First-principles data

PET-OMAD-S (machine-learned potential) run on RbMgBi in P4/nmm, on the lattice of KMgBi finished: elastic constant C44 = 7.54 GPa, Poisson's ratio (Hill average) = 0.298, longitudinal speed of sound in a polycrystal = 2.786 km/s, transverse speed of sound in a polycrystal = 1.495 km/s, elastic Debye temperature = 155.1 K
MACE-MPA-0 (machine-learned potential) run on BGaAlP₃ in Imm2 finished: bulk modulus = 87 GPa
BLYP run on NbTi₂VSi₄ (niobium titanium vanadium silicide) in Pmm2 (remark: doubtful: the k-mesh, or the interpolation on it, may be too coarse) finished: density of states within about 0.2 eV of the Fermi level = 0.619 states/eV per atom
PET-OMat-S (machine-learned potential) run on Fe2CoNi in Pmmm, +1% biaxial strain in the (001) plane finished: energy relative to the unstrained cell = -3.971 meV/atom, mean in-plane stress, positive in tension = -3.573 GPa
DFT (PBE) run on GeSi₅C₅Sn in R3, ε_biax = -2% in the (0001) plane finished: lowest optical phonon at the zone centre (negative if imaginary) = 141.9 cm⁻¹, mean electronic relative permittivity = 9.281, long-wavelength refractive index (mean over directions) = 3.046
DFT (PBE) run on InPS₃ in C2/m, with the lattice vectors of AgPS₃ finished: hole mass (harmonic mean over directions) = 1.059 m_e
MACE-MPA-0 (machine-learned potential) run on Ba₂CrSi₂O₈ in P4bm finished: shear modulus (Hill average) = 33.88 GPa, Young's modulus (Hill average) = 89.28 GPa, elastic constant C11 = 162.1 GPa, elastic constant C12 = 86.01 GPa, elastic constant C13 = 43.00 GPa, elastic constant C33 = 102.6 GPa
mBJ run on YIn₄N₅ (yttrium indium nitride) in I4/m finished: hole mass (harmonic mean over directions) = 0.654 m_e
DFT (PBEsol) run on Li2TaNbO6 in R3, -1% biaxial strain in the (0001) plane (remark: doubtful) finished: mean electron effective mass = 1.23 m_e
DFT (PBE) run on MgZnGa₄O₈ (magnesium zinc gallium oxide) in F4̄3m finished: hole mass (harmonic mean over directions) = 2.362 m_e
optB88-vdW run on MoReS₂Se₂ in P3m1 finished: density of states within about 0.2 eV of the Fermi level = 0.631 states/eV per atom
SevenNet-0 (machine-learned potential) run on Na₄PtO₄ (sodium platinum oxide) in I4/m finished: volume = 14.4 Å³/atom
DFT-LDA run on sodium arsenide in P6₃/mmc finished: volume = 23.3 Å³/atom; vs observed: volume 25.17 Å³/atom (diffraction)
PET-OMat-S (machine-learned potential) run on Mn6SnGeC2 in P4/mmm, -4.5% biaxial strain in the (001) plane finished: volume = 10.8 Å³/atom
r²SCAN+rVV10 run on vacancy-ordered double perovskite cesium platinum iodide, (111) in-plane biaxial strain of +2.4%, no out-of-plane cell relaxation finished: energy relative to the unstrained cell = 4.267 meV/atom, mean in-plane stress, positive in tension = 0.680 GPa
DFT (PBEsol) run on LaRh2InSn in I4mm finished: density of states within about 0.2 eV of the Fermi level = 0.565 states/eV per atom